DFT results

When Ti₃PtN (space group Pm3̄m, #221) is calculated with MACE-MPA-0 (machine-learned potential), the volume is 13.7 Å³/atom. We ran Stillinger-Weber (force field) on ordered Hg₀.₅Zn₀.₅Te (space group P4̄m2, #115) and found that its volume is 30.9 Å³/atom. When ZnTa2S6 (space group P42/mnm) is calculated with r2SCAN, the volume is 20.4 Å³/atom. When Al₅P₃Bi₂ (space group R3m, #160) is calculated with LDA, the volume is 23.8 Å³/atom. When BaAg2 (space group P6/mmm) is calculated with r²SCAN+SOC, the volume is 29.8 Å³/atom. Measurements on BaAg2 (Imma) find a volume of 28.16 Å³/atom (diffraction). When Os₃As₂ (space group P3̄m1, #164) is calculated with HSE06, the volume is 15.3 Å³/atom. When Sc₃Zn₄Si₂ (space group P6̄2m, #189) is calculated with r2SCAN, the volume is 16.4 Å³/atom. When ordered ZrS₀.₅Se₀.₅Te (space group P3m1, #156) is calculated with LDA, the volume is 25.1 Å³/atom. We ran PBEsol on KRb₄CuO₂Se (space group P4/mmm, #123) and found that its volume is 29.9 Å³/atom. We ran PET-OMAD-S (machine-learned potential) on ordered PdNi₂Zn₀.₅Cd₂.₅ (space group I4/mmm, #139) and found that its volume is 14.6 Å³/atom. We ran SevenNet-l3i5 (machine-learned potential) on ordered Mg₀.₂Cd₀.₂Zn₀.₆O (space group Imm2, #44) and found that its volume is 13.2 Å³/atom. We ran r2SCAN on Zn₃S₂Te (space group P3m1, #156) and found that its volume is 22.4 Å³/atom. We ran PBEsol on MgZn₅Te₆ (space group P3̄1m, #162) and found that its volume is 23.4 Å³/atom. When rhombohedral LaAlO3 (space group R-3c) (-0.8% uniaxial strain along [0001]) is calculated with PET-OMAD-S (machine-learned potential), the volume is 10.9 Å³/atom. Experiment gives unstrained LaAlO3 (R-3c) a volume of 11.05 Å³/atom (diffraction). We ran LDA on SrCaSi (space group F-43m) and found that its volume is 31.7 Å³/atom. Experiment gives SrCaSi (Pnma) a volume of 30.63 Å³/atom (diffraction). When Pb₂SnS₃ (space group Pmmn, #59) is calculated with LDA, the volume is 23.9 Å³/atom. When RePd2 (space group Cmcm) is calculated with CHGNet 0.3.0 (machine-learned potential), the volume is 15.1 Å³/atom. We ran HSE06 on SrCuNiZn₂ (space group Cmcm, #63) and found that its volume is 18.8 Å³/atom. We ran PET-OMat-S+D3(BJ) (machine-learned potential) on ordered HgTeSe₁.₅S₀.₅ (space group Cm, #8) (+1.5% isotropic strain within the (001) plane) and found that its volume is 26.7 Å³/atom. When CsH (space group R3m) is calculated with r2SCAN, the volume is 32.0 Å³/atom. As measured, CsH (Fm-3m) has a volume of 32.40 Å³/atom (diffraction). When HfW2C2 (space group C2/m) is calculated with PET-OMat-S (machine-learned potential), the volume is 12.5 Å³/atom. When Na2MgI4 (space group I4/mmm) is calculated with r2SCAN, the volume is 38.7 Å³/atom. We ran r2SCAN on Au2Cu3 (space group I4/mmm) (at 3 GPa) and found that its volume is 13.7 Å³/atom. When Rb₂LiAgThO₄ (space group Cm, #8) is calculated with r2SCAN, the volume is 17.7 Å³/atom. When BeZn3Te4 (space group P-43m) (-1.5% biaxial strain in the (001) plane) is calculated with PBEsol, the volume is 26.0 Å³/atom. We ran r²SCAN+SOC on NaGeSb (space group P6₃mc, #186) and found that its volume is 27.9 Å³/atom. When RbSnInCl₆ (space group P312, #149) is calculated with optPBE-vdW, the volume is 33.3 Å³/atom. We ran SevenNet-l3i5 (machine-learned potential) on W₂RuNi (space group Pmm2, #25) and found that its volume is 14.4 Å³/atom. When Ga2O3 (space group Ia-3) (at 6 GPa) is calculated with r²SCAN+D3(BJ), the volume is 9.6 Å³/atom. Experiment gives Ga2O3 (C2/m) at ambient pressure a volume of 10.44 Å³/atom (273 K, diffraction). When Na₂Li₂BaP₂ (space group R3̄m, #166) is calculated with PBEsol, the volume is 21.9 Å³/atom. We ran MACE-MPA-0 (machine-learned potential) on Sc₂S₃ (space group R3̄, #148) (external pressure of 1 GPa) and found that its volume is 21.5 Å³/atom. We ran rVV10 on Pd₃TeS₄Se (space group R3, #146) and found that its volume is 19.9 Å³/atom.